Simulation summary

1. Ba2Ti5O9 (P4/mmm): r2SCAN calculated VBM–CBM gap 0.0 eV
2. tetragonal Al2TeSe2 (I41md): G0W0 with spin-orbit coupling calculated VBM–CBM gap 4.0 eV
3. cubic Ca4Ta6O19 (I23): DD-r2SCANH with spin-orbit coupling calculated VBM–CBM gap 5.4 eV
4. MoSi2-type Au2Al: r2SCAN calculated VBM–CBM gap 0.0 eV; vs experimental value: Au2Al (phase not stated): band gap = 0 eV (metallic, no gap)
5. orthorhombic NaLiBeF4 (Pnma): r2SCAN calculated VBM–CBM gap 8.6 eV
6. triclinic Sr7Mn4GeSb4O24 (P1): r2SCAN calculated VBM–CBM gap 0.5 eV
7. triclinic Zn16Ge8Si7BN32 (P1): r2SCANh calculated VBM–CBM gap 1.0 eV
8. tetragonal NaCd2InTe4 (I-42m): r2SCAN+rVV10 calculated VBM–CBM gap 1.4 eV
9. monoclinic Ag2HgSiSe3S (Cm): G0W0 with spin-orbit coupling calculated VBM–CBM gap 1.3 eV
10. monoclinic RbNaZnP2O7 (P21/c): HSE06 calculated VBM–CBM gap 6.3 eV
11. orthorhombic ZnMoTeO6 (P21212): r2SCAN+D4 calculated VBM–CBM gap 3.4 eV
12. tetragonal BaAu2S2 (I41/amd): HSE06 calculated VBM–CBM gap 2.5 eV; vs experimental value: optical gap = 2.49 eV (at an unstated temperature)